Task: estimate the r²SCAN result for rhombohedral ZnRhF<sub>6</sub> (space group R-3) (+2.4% biaxial strain in the (0001) plane, other dimensions held).
Answer: largest local magnetic moment (spin contribution) 0.644 μB, E<sub>strained</sub> − E<sub>unstrained</sub> 2.710 meV atom⁻¹ and mean in-plane stress σ<sub>∥</sub> (positive = tensile) 1.372 GPa

Q: What does HSE give for Cu3V2O8 (space group P-1)?
A: The largest local magnetic moment (spin contribution) is 0.761 μB.

Task: estimate the r²SCAN result for rhombohedral SrRhF<sub>6</sub> (space group R-3) (on the lattice of CaRhF6).
Answer: largest local magnetic moment (spin contribution) 0.644 μB

Task: estimate the HISS result for VCl2 (space group C2/m).
Answer: largest local magnetic moment (spin contribution) 2.634 μB

Task: estimate the r2SCAN+SOC result for tetragonal CoPdCu<sub>2</sub>N (space group P4/mmm) (-4.5% biaxial strain in the (001) plane, other dimensions held).
Answer: largest local magnetic moment (spin contribution) 1.556 μB and magnitude of the largest atomic orbital magnetic moment 0.092 μB

Task: estimate the r²SCAN result for orthorhombic Ag<sub>2</sub>FeSnS<sub>4</sub> (space group Fmm2).
Answer: largest local magnetic moment (spin contribution) 3.362 μB

Task: estimate the r²SCAN result for Cs2MoOBr5 (space group I4mm) (+3% biaxial strain in the (001) plane).
Answer: largest local magnetic moment (spin contribution) 0.478 μB, E<sub>strained</sub> − E<sub>unstrained</sub> 2.591 meV atom⁻¹ and mean in-plane stress σ<sub>∥</sub> (positive = tensile) 0.369 GPa

Task: estimate the r2SCAN+rVV10 result for MnVF6 (space group R-3).
Answer: largest local magnetic moment (spin contribution) 4.160 μB

Q: What does GGA-PBEsol give for monoclinic LiMnO<sub>2</sub> (remark: not the ground state)?
A: The largest local magnetic moment (spin contribution) is 3.288 μB.
In the lab, LiMnO2 (Pmmn) shows an ordered moment of 3.69 μB (for Mn, at 11 K, by neutron diffraction, on a powder).

Q: What does HSE give for stannite Ag<sub>2</sub>CoSnS<sub>4</sub> (remark: not the ground state)?
A: The largest local magnetic moment (spin contribution) is 2.594 μB.

Task: estimate the SOGGA result for orthorhombic CaMn<sub>2</sub>NAs (space group Cmcm).
Answer: largest local magnetic moment (spin contribution) 2.019 μB

Q: What does OFR2 give for monoclinic FeC<sub>2</sub>N<sub>2</sub>S<sub>2</sub> (space group C2/m) (remark: not the ground state)?
A: The largest local magnetic moment (spin contribution) is 3.422 μB.
Measurements on it find an ordered moment of 4.95 μB (for Fe, 10 K, neutron powder diffraction).

Task: estimate the GGA-PBEsol result for trigonal CrTiSi<sub>3</sub>C<sub>5</sub> (space group P3m1) (+1% biaxial strain in the (0001) plane, other dimensions held).
Answer: largest local magnetic moment (spin contribution) 1.717 μB, E<sub>strained</sub> − E<sub>unstrained</sub> 3.352 meV atom⁻¹ and mean in-plane stress σ<sub>∥</sub> (positive = tensile) 4.815 GPa

Q: What does GGA-PBEsol give for trigonal LiRuF<sub>6</sub> (space group P312) (+3% biaxial strain in the (11-20) plane)?
A: The largest local magnetic moment (spin contribution) is 1.718 μB, the E<sub>strained</sub> − E<sub>unstrained</sub> is 3.669 meV atom⁻¹ and the mean in-plane stress σ<sub>∥</sub> (positive = tensile) is 1.510 GPa.

Q: What does PBEsol0 give for tetragonal CoGa<sub>2</sub>Se<sub>4</sub> (space group I-42m)?
A: The largest local magnetic moment (spin contribution) is 2.542 μB.

Q: What does r²SCAN give for cubic K<sub>2</sub>VMnF<sub>6</sub> (space group Fm-3m)?
A: The largest local magnetic moment (spin contribution) is 4.386 μB.

Task: estimate the DD-r2SCANH result for rhombohedral CrSbF<sub>6</sub> (space group R-3) (+4.5% shear strain between [1-100] and [0001]).
Answer: largest local magnetic moment (spin contribution) 2.613 μB

Task: estimate the r2SCAN+rVV10 result for cubic Ni<sub>4</sub>SnSiO<sub>8</sub> (space group F-43m) (at 4 GPa).
Answer: largest local magnetic moment (spin contribution) 1.664 μB

Task: estimate the HSEsol result for triclinic CoSnCl<sub>4</sub>F<sub>2</sub> (space group P-1).
Answer: largest local magnetic moment (spin contribution) 2.661 μB and enthalpy of mixing ΔH<sub>mix</sub> from the R-3 end members CoSnF<sub>6</sub> and CoSnCl<sub>6</sub> 32.24 meV atom⁻¹

Q: What does r²SCAN give for rhombohedral Ba<sub>2</sub>SrMn<sub>2</sub>O<sub>8</sub> (space group R-3m) (+1.5% biaxial strain in the (0001) plane)?
A: The largest local magnetic moment (spin contribution) is 1.540 μB, the E<sub>strained</sub> − E<sub>unstrained</sub> is 2.751 meV atom⁻¹ and the mean in-plane stress σ<sub>∥</sub> (positive = tensile) is 1.912 GPa.

Task: estimate the optPBE-vdW result for monoclinic Sr<sub>2</sub>MnPbTe<sub>4</sub> (space group P2/m) (on the lattice of Sr2CaPbTe4).
Answer: largest local magnetic moment (spin contribution) 4.367 μB

Q: What does r2SCANh give for Ag2MnSnS4 (space group I-42m)?
A: The largest local magnetic moment (spin contribution) is 4.457 μB.

Task: estimate the optB86b-vdW+U result for zircon DyVO<sub>4</sub>.
Answer: largest local magnetic moment (spin contribution) 4.935 μB
Experiment gives DyVO4 (I41/amd) an ordered moment of 9 μB (for Dy, 1.85 K).

Q: What does r2SCAN+rVV10 give for hexagonal VTe<sub>2</sub> (space group P-6m2)?
A: The largest local magnetic moment (spin contribution) is 1.263 μB.

Task: estimate the WC result for Mn2CoAl (space group F-43m) (+1% uniaxial strain along [001], other dimensions held).
Answer: largest local magnetic moment (spin contribution) 3.386 μB

Task: estimate the MGGAC result for CsK2CeCl6 (space group R3).
Answer: largest local magnetic moment (spin contribution) 1.045 μB

Q: What does r2SCAN+D3(BJ) give for orthorhombic ScVO<sub>2</sub>Cl<sub>2</sub> (space group Pmm2)?
A: The largest local magnetic moment (spin contribution) is 1.653 μB and the enthalpy of mixing ΔH<sub>mix</sub> from the Pmmn end members ScOCl and VOCl is 20.28 meV atom⁻¹.

Task: estimate the r2SCAN+rVV10 result for BaSr2NiO4 (space group C2/c) (at 2.5 GPa).
Answer: largest local magnetic moment (spin contribution) 1.370 μB

Q: What does GGA-PBEsol give for tetragonal Cs<sub>2</sub>KMoBr<sub>4</sub>F<sub>2</sub> (space group I4/mmm) (remark: doubtful: two programs disagree under PBEsol)?
A: The largest local magnetic moment (spin contribution) is 1.761 μB.

Task: estimate the PBEsol+SOC result for CuNiGe3O8 (space group Cm) (-2.25% biaxial strain in the (100) plane).
Answer: largest local magnetic moment (spin contribution) 1.572 μB and magnitude of the largest atomic orbital magnetic moment 0.202 μB

Task: estimate the r²SCAN result for AgMnO2 (space group C2/m) (-2% biaxial strain in the (100) plane) (remark: not the ground state).
Answer: largest local magnetic moment (spin contribution) 3.444 μB, E<sub>strained</sub> − E<sub>unstrained</sub> 6.357 meV atom⁻¹ and mean in-plane stress σ<sub>∥</sub> (positive = tensile) -4.038 GPa

Task: estimate the PBEsol+D3(BJ) result for α-oxygen (O) (at 3 GPa).
Answer: largest local magnetic moment (spin contribution) 0.809 μB